Simulation summary

| compound | space group | system | functional | volume [Å³ per atom] | experiment |
|---|---|---|---|---|---|
| SrBaZr2O6 | P4/mmm, tetragonal | - | SevenNet-l3i5 (machine-learned potential) | 15.1 | - |
| GaInPAs | I-4m2, tetragonal | - | hybrid DFT (HSE06) | 24.3 | - |
| AgCd2AlSe4 | Cm, monoclinic | - | PET-OMat-S (machine-learned potential) | 27.7 | - |
| ZrTi3Co2Ge2 | Pm, monoclinic | - | MS-B86bl | 15.5 | - |
| Ba2SrMoO6 | Fm-3m, cubic | - | DFT (r2SCAN) | 15.9 | - |
| Zr3Ti2Si3 | Cmcm, orthorhombic | ε_biax = -1% in the (100) plane | DFT-PBEsol | 17.4 | - |
| Ca6In2O | Fm-3m | - | r2SCAN+D3(BJ)-ATM | 26.9 | - |
| B19 VPt | Pmma, orthorhombic | uniaxial [100] strain of +2.4% | TM | 14.1 | unstrained VPt (P4/mmm): volume = 14.08 Å³/atom (diffraction) |
| CsKMgPb | P21/m, monoclinic | - | DFT (r2SCAN) | 44.3 | - |
| URhGa5 | P4/mmm, tetragonal | - | hybrid DFT (HSE06) | 17.6 | - |
| InGaAlTe3 | Cm, monoclinic | - | PET-OMat-S+D3(BJ) (machine-learned potential) | 31.6 | - |
| Y3SiC | Pm-3m, cubic | - | rSCAN | 22.0 | - |
| ordered Sn0.5Ge0.5Pb2 | P3m1, trigonal | - | PET-OMAD-S (machine-learned potential) | 36.9 | - |
| Ti6O | P-31c, trigonal | ε_biax = +3.6% in the (10-10) plane | GFN1-xTB (tight binding) | 16.4 | unstrained Ti6O (P-31c): volume = 15.49 Å³/atom (diffraction) |
| Ta2Co2Al | P4/mbm, tetragonal | - | DFT (LDA) | 13.7 | - |
| ScNbRuIn | P4mm, tetragonal | uniaxial [100] strain of -0.8% | DFT-PBEsol | 18.1 | - |
| Ag2Mo2O7 | P-1 | - | DFT (r2SCAN) | 13.5 | volume = 13.37 Å³/atom (diffraction) |
| ordered Mg0.5Zn0.5Te | Pmn21, orthorhombic | uniaxial [100] strain of +3% | DFT (r2SCAN) | 31.4 | - |
| Ca2LaPt2PdGe3 | Amm2, orthorhombic | - | DFT-PBEsol | 19.7 | - |
| InBiS2 | R-3m | +0.8% biaxial strain in the (0001) plane | MACE-MPA-0 (machine-learned potential) | 26.4 | - |
| USn3 | P4/mmm, tetragonal | - | DFT-PBEsol | 23.6 | USn3 (Pm-3m): volume = 24.38 Å³/atom (diffraction) |
| Ca2Ga2O5 | Ima2, orthorhombic | uniaxial [010] strain of +1.2% | PET-OMAD-S (machine-learned potential) | 12.1 | - |
| Gd2Li2In | P4/mbm, tetragonal | - | HSE12s | 24.7 | - |
| HfSSe | P2, monoclinic | - | HSE06+D3(BJ) | 27.6 | - |
| In6Al2N3As5 | R3m | - | DFT-PBEsol | 21.6 | - |
| Ba3Bi2C7 | I4/mmm, tetragonal | - | DFT-PBEsol | 18.9 | - |
| LuCuHgAs2 | P3m1, trigonal | - | DFT-PBEsol | 21.3 | - |
| V5Se4 | I4/m, tetragonal | - | DFT (r2SCAN) | 16.0 | - |
| fcc Ni | - | - | MACE-MPA-0 (machine-learned potential) | 10.9 | volume = 10.94 Å³/atom (diffraction) |
| Hf4CrN5 | R-3m, rhombohedral | - | DFT-PBEsol | 10.8 | - |
| C13H11Br2N2Sb | Cm, monoclinic | external pressure of 4 GPa | hybrid DFT (HSE06) | 10.5 | C13H11Br2N2Sb (Cm) at ambient pressure: volume = 12.23 Å³/atom (120 K, diffraction) |
| NbWPd8 | P4/m, tetragonal | - | TM | 14.9 | - |